Q: What does r2SCAN give for orthorhombic VRh in Cmmm (-1.5% strain applied along the [010] axis)?
A: The volume is 13.4 Å³ per atom.
When unstrained VRh (P4/mmm) is measured, the volume is 13.58 Å³/atom (diffraction).

Task: estimate the BEEF-vdW result for NiSi in C2/m (on the lattice of NiGe).
Answer: density of states within about 0.2 eV of the Fermi level 0.422 states/eV per atom

Task: estimate the MACE-MPA-0 (machine-learned potential) result for trigonal Ga4NP3 in P3m1 (+1% strain applied along the [1-100] axis).
Answer: volume 18.7 Å³ per atom

Q: What does LDA give for orthorhombic RbMgInTe2 in Cmme?
A: The formation energy is -0.61 eV per atom.

Q: What does CHGNet 0.3.0+D3(BJ) (machine-learned potential) give for rhombohedral CdGa4As4Se in R3m (+3% strain applied along the [11-20] axis)?
A: The energy relative to the unstrained cell is 0.974 meV/atom and the uniaxial stress, positive in tension is 0.445 GPa.

Q: What does r2SCAN give for cubic Ba2SrFeO6 in Fm-3m?
A: The formation energy is -2.32 eV per atom.

Q: What does EAM (force field) give for FeCo3Pt in P21/m (remark: without LO-TO splitting)?
A: The highest zone-center phonon is 287 cm⁻¹.

Task: estimate the LDA result for tetragonal Sr4PbTe5 in I4/mmm (remark: doubtful).
Answer: hole mass (harmonic mean over directions) 0.188 m_e